Calculated properties

Q: What does DFT (PBEsol) give for FeSb2(0 1 0) surface in Pnnm, #58 (film thickness 6.4 Å) (remark: doubtful)?
A: The calculated VBM–CBM gap is 0.00 eV.
In experiments on bulk FeSb2 (marcasite, Pnnm), the band gap is 0.03 eV (single crystal, electrical resistivity).

Q: What does HSE06@PBE give for Pb3SnCs4F12 in Im-3m, #229?
A: The calculated VBM–CBM gap is 3.12 eV.

Task: estimate the HSEsol result for ScAlN2 in P4/mmm.
Answer: calculated VBM–CBM gap 1.73 eV

Task: estimate the DFT (PBE) result for CsO3Cl in Pmn2_1, #31.
Answer: calculated VBM–CBM gap 5.34 eV

Task: estimate the optB86b-vdW result for hcp Sr in P63/mmc.
Answer: calculated VBM–CBM gap 0.00 eV
In experiments on Sr (phase not stated), the band gap is 0 eV (metallic, no gap).

Q: What does WC give for the (100) surface of Al5P2As3 in I-4m2 (4.0 Å film)?
A: The calculated VBM–CBM gap is 1.96 eV.

Task: estimate the PBE+D3(BJ) result for a sheet of AlOF in Pmmn, #59 (1L).
Answer: calculated VBM–CBM gap 5.72 eV

Task: estimate the r2SCAN meta-GGA result for KO3Br(11-20) surface in R3m, #160 (film thickness 12.1 Å).
Answer: calculated VBM–CBM gap 4.69 eV

Q: What does HSE06 hybrid DFT give for O3-CoNaO2(11-20) surface (film thickness 7.2 Å)?
A: The calculated VBM–CBM gap is 2.29 eV.

Q: What does GW (G₀W₀@PBE) give for NbTaLi2S6 in R3, #146?
A: The calculated VBM–CBM gap is 1.45 eV.

Task: estimate the DFT (PBEsol) result for the (010) surface of HfZrNbN3 in Imm2 (4.5 Å film).
Answer: calculated VBM–CBM gap 0.00 eV

Q: What does PBEsol0 give for CdH2 in Fm-3m, #225?
A: The calculated VBM–CBM gap is 0.00 eV.

Q: What does DFT-LDA give for SnGe2C3 in P3m1, #156?
A: The calculated VBM–CBM gap is 1.34 eV.

Q: What does PBEsol+D3(BJ) give for Ga3NAs2(1 0 0) surface in Imm2, #44 (film thickness 7.6 Å)?
A: The calculated VBM–CBM gap is 1.17 eV.

Task: estimate the DFT (PBEsol) result for β-Sn3N4(0001) surface in P6_3/m, #176 (film thickness 5.2 Å) (remark: doubtful: the gap is so narrow that the bands may be crossed or inverted).
Answer: calculated VBM–CBM gap 0.05 eV
Experimentally, bulk Sn3N4 (γ, spinel, Fd-3m) has a band gap of 1.6 eV (direct, approximate).

Task: estimate the r2SCAN meta-GGA result for the (11-20) surface of SrCdSnH2 in P3m1 (9.5 Å film).
Answer: calculated VBM–CBM gap 0.74 eV

Q: What does WC give for Co6ZrSi4Ge2 in P3m1, #156?
A: The calculated VBM–CBM gap is 0.00 eV.

Task: estimate the DFT-LDA result for a sheet of 2H-PbI2 (1L).
Answer: calculated VBM–CBM gap 2.43 eV
In the lab, bulk PbI2 (P-3m1) shows a band gap of 2.3 eV.

Q: What does rSCAN give for Ga2In3P3As2 in Cm, #8?
A: The calculated VBM–CBM gap is 0.17 eV.

Task: estimate the DFT-LDA result for a sheet of 2H-SnS2 (1L).
Answer: calculated VBM–CBM gap 1.40 eV
Experimentally, SnS2 (P-3m1) has a band gap of 2.27 eV (monolayer).

Q: What does rev-vdW-DF2 give for baddeleyite (ZrO2)?
A: The calculated VBM–CBM gap is 3.63 eV.
Measurements on it find a band gap of 5.5 eV.

Task: estimate the DFT (PBE) result for Al2SbAs in P-4m2.
Answer: calculated VBM–CBM gap 0.67 eV

Q: What does r2SCAN+SOC give for OsCaSrH6 in F-43m, #216?
A: The calculated VBM–CBM gap is 2.71 eV.

Q: What does PBE+D3(BJ) give for Hf2TiS6 in C2/m?
A: The calculated VBM–CBM gap is 0.30 eV.

Task: estimate the PBE0@PBE result for ZnMgO2(11-20) surface in P3m1, #156 (film thickness 8.2 Å).
Answer: calculated VBM–CBM gap 4.67 eV
When Mg0.5Zn0.5O (alloy) is measured, the band gap is 4.5 eV (film, metastable solid solution).

Task: estimate the DFT (PBE) result for the (001) surface of Ti2Ag in I4/mmm (5.9 Å film).
Answer: calculated VBM–CBM gap 0.00 eV

Q: What does HSE06 hybrid DFT give for NbTaAl2O8 in Cm, #8?
A: The calculated VBM–CBM gap is 5.23 eV.

Q: What does GW (G₀W₀@PBE) give for zinc-blende SiGe in F-43m, #216?
A: The calculated VBM–CBM gap is 0.95 eV.
As measured, Si0.5Ge0.5 (alloy, amorphous) has an optical gap of 1.43 eV (film, hydrogenated a-Si,Ge:H, about 50 at.% Ge, magnetron sputtered, Tauc plot).

Q: What does PBE0@PBE give for ZnMgF4(1 0 0) surface in Cmmm, #65 (film thickness 6.7 Å)?
A: The calculated VBM–CBM gap is 7.46 eV.

Q: What does DFT (PBEsol) give for ZnMg5Hg4S4Te6 in Pm, #6?
A: The calculated VBM–CBM gap is 0.00 eV.

Q: What does r2SCAN+D3(BJ) give for GaIn3Se3S in Cm, #8?
A: The calculated VBM–CBM gap is 0.95 eV.

Q: What does DFT (PBE) give for AlGa2AsSb2 in Cm, #8?
A: The calculated VBM–CBM gap is 0.00 eV.